Q: What does revTPSS give for AgGaOSe (R3m) (on the lattice of AgGaOS) (remark: doubtful)?
A: The average electron speed at the Fermi level is 4.592 10⁵ m/s.

Q: What does GW (G₀W₀@PBE) give for rutile tin dioxide (P42/mnm, no. 136) (+3% biaxial strain in the (001) plane, other dimensions held)?
A: The theoretical min. direct gap is 1.794 eV.
In the lab, SnO2 (P42/mnm) shows a band gap of 3.5 eV (n-type electrode).

Task: estimate the PBE+D3(BJ) result for SnPtSe4 (P-3m1, no. 164).
Answer: V/N 22.5 Å3/atom

Task: estimate the r2SCAN meta-GGA result for Cd3SSe2 (R3) (+2% biaxial strain in the (0001) plane).
Answer: CBM effective mass 0.11 m_e

Task: estimate the DFT (PBEsol) result for baddeleyite titanium dioxide.
Answer: shortest Ti–X distance (X any atom) 1.866 Å

Q: What does DFT (PBEsol) give for alpha-germanium telluride (+0.8% biaxial strain in the (11-20) plane)?
A: The lowest ω_opt(Γ) (< 0 if imaginary) is 79.27 cm^-1.

Task: estimate the PW91 result for AgAuRe2O8 (I-4, no. 82) (remark: doubtful: it includes the strain energy of another functional's geometry).
Answer: ΔH_f -1.13 eV per atom

Task: estimate the DFT (PBE) result for TaWMo2Si8 (I-4m2, no. 119) (+1% biaxial strain in the (001) plane).
Answer: unit-cell parameter a 4.622 Å, cell length c 15.86 Å, ρ 7.657 g/cm^3, average nearest-neighbor distance ⟨d_NN⟩ 2.633 Å, shortest Mo–neighbor distance in the first coordination shell 2.638 Å and d_max from Mo to its first coordination shell 2.665 Å

Q: What does PBE+D3(BJ) give for zinc-blende cadmium telluride (on the lattice of HgTe)?
A: The CBM effective mass is 0.05 m_e.
Measurements on unstrained CdTe (F-43m) find an electron mass of 0.096 m_e.

Task: estimate the MACE-MPA-0 (machine-learned potential) result for HfMoV2S8 (P2/m, no. 10).
Answer: lowest ω_opt(Γ) (< 0 if imaginary) 61.68 cm^-1

Task: estimate the DFT-LDA result for Fe7Pt (Im-3m, no. 229) (on the lattice of Fe7Co).
Answer: largest on-site spin moment 2.013 μB

Task: estimate the r2SCAN meta-GGA result for TaN (P-62m) (-0.75% biaxial strain in the (10-10) plane).
Answer: cell length c 2.891 Å, ρ 14.32 g/cm^3, average nearest-neighbor distance ⟨d_NN⟩ 2.078 Å, shortest Ta–neighbor distance in the first coordination shell 2.036 Å, d_max from Ta to its first coordination shell 2.162 Å and (10-10) out-of-plane strain 0.524 %
Experiment gives unstrained TaN (hexagonal, P-62m) a density of 14.36 g/cm³ (theoretical (X-ray) density). Experiment gives unstrained TaN (ε, hexagonal, P-62m) a = 5.191, c = 2.906 Å.